compound  symmetry  method  remark  net moment [μB/atom]  experiment
Lu$_{3}$SeSF$_{5}$  No. 186  r2SCAN+rVV10  -  0.00  -
CsNaSnSe2  Pnma  r2SCAN+rVV10  -  0.00  -
NaBiZnO$_{4}$  No. 7  DFT-r2SCAN  -  0.00  -
CaSiB$_{2}$O$_{6}$  No. 1  DFT-PBE  -  0.00  -
LiCuCr$_{2}$O$_{6}$  No. 146  DFT-r2SCAN  -  0.20  -
B2 Cu1 Rh2 Tb1  No. 65  DFT-r2SCAN  4f moments left out  0.00  -
Rh$_{4}$CuAl$_{3}$  No. 229  DFT-r2SCAN  -  0.00  -
Ti$_{2}$CrIr$_{3}$Ga$_{3}$  No. 193  DFT-PBE  -  0.00  -
ordered LiI$_{0.5}$Br$_{0.25}$Cl$_{0.25}$  No. 82  r2SCAN+rVV10  -  0.00  -
TaNiTe  No. 11  r2SCAN+rVV10  -  0.00  -
Li$_{2}$Mn$_{4}$CdP$_{4}$  No. 6  DFT-r2SCAN  -  0.00  -
CsLuBr$_{3}$  No. 194  DFT-r2SCAN  -  0.00  -
ordered CdBr$_{0.75}$Cl$_{1.25}$  No. 6  HSEsol  -  0.00  -
TlBeF$_{3}$  No. 221  DFT-PBE  -  0.00  -
LiPbCu$_{2}$F$_{7}$  No. 9  DFT-HSE06  -  0.00  -
MgPdPtCu  No. 216  DFT-r2SCAN  -  0.00  -
SrMnF$_{5}$  No. 15  r2SCAN+U  -  0.00  -
C3S2Cl4  P-1  r2SCAN+D4  -  0.00  -
CuZn$_{2}$GaPo$_{4}$  No. 31  DFT-r2SCAN  -  0.00  -
Li6BN3  R-3  DFT-r2SCAN  -  0.00  -
Na$_{3}$LaBi$_{2}$  No. 164  DFT-r2SCAN  -  0.00  -
NaAgTa$_{2}$O$_{6}$  No. 148  DFT-r2SCAN  -  0.00  -
CaHfF$_{6}$  No. 225  DFT-HSE06  -  0.00  -
FeCl$_{2}$  No. 58  r2SCAN+U+rVV10  -  0.00  FeCl2 (R-3m): saturation moment per atom = 1.467 μB (single crystal, in a saturating field, 4.2 K, saturation magnetisation above the metamagnetic transition)